Calculated properties

| compound | symmetry | system | method | remark | result | experimental value |
|---|---|---|---|---|---|---|
| In3Al3P2As4 | #156 | - | r2SCAN+D3(BJ) | - | calculated band gap 1.1 eV | - |
| α-TeO2 | #92 | +2% axial strain in the [001] direction | HSE06 | - | calculated minimum direct band gap 4.224 eV | unstrained TeO2 (alpha-TeO2 (paratellurite), P41212): smallest direct gap 3.79 eV (powder, diffuse reflectance spectroscopy) |
| Sn3Ge2Si7 | #156 | +2% equibiaxial strain in (11-20), other strain components zero | HSE06 | - | calculated band gap 0.5 eV | - |
| Nb3Ru | #123 | - | r²SCAN | - | V/N 17 Å³/atom | - |
| ReFe2Si | Fm-3m | - | HSE06 | - | net magnetization 0.7 Bohr magnetons per atom | - |
| BaMg2Si2O7 | #15 | -1% axial strain in the [100] direction | PET-OMAD-S (machine-learned potential) | - | V/N 13 Å³/atom | unstrained BaMg2Si2O7 (C2/c): volume 13.19 Å³/atom (diffraction) |
| ramsdellite TiO2 | Pnma | -1.2% uniaxial strain along [001] | PBEsol | - | V/N 11 Å³/atom | unstrained TiO2 (Pnma): volume 11.43 Å³/atom (diffraction) |
| Sc2Hf2CoIrCu2 | #115 | +4.5% equibiaxial strain in (100), other strain components zero | PBEsol | - | density of electronic states g(E) within roughly 0.2 eV on either side of the Fermi level 0.787 states/eV per atom; strain energy Es 59.60 meV/atom; ⟨σ∥⟩ (tension positive) 11.97 GPa | - |
| HgIn4P4S | R3m | - | PBEsol | - | reciprocal of the direction-averaged inverse hole effective mass 0.111 m0 | - |
| MgNa2SnS4 | #82 | - | HSE06 | doubtful: it relaxed to a cell whose proportions differ from the given one's by over 8% | electron band mass 0.35 m0 | - |
| La3Pt3InGaSn | #6 | - | r²SCAN | - | calculated band gap 0.0 eV | - |
| Hg2SnSiP4 | #82 | - | WC | - | calculated band gap 0.4 eV | - |
| GeH3BCl5NSi | P21/m | at 3 GPa | HSE06+D3 | - | calculated minimum direct band gap 6.280 eV | - |
| Mn3NP | #63 | ferromagnetic order | PBEsol | - | density of electronic states g(E) within roughly 0.4 eV on either side of the Fermi level 0.705 states/eV per atom; electron spin polarization in an energy window around EF -30.79 %; max. atomic spin moment ms 1.886 μB | - |
| Zr4NiPt3Ge4 | #6 | - | PET-OMat-S (machine-learned potential) | - | enthalpy of formation -0.9 eV/atom | - |
| Cd3MgSSe3 | #156 | - | PET-MAD-S 1.6 (machine-learned potential) | without LO-TO splitting | highest Γ-point phonon frequency 309 1/cm | - |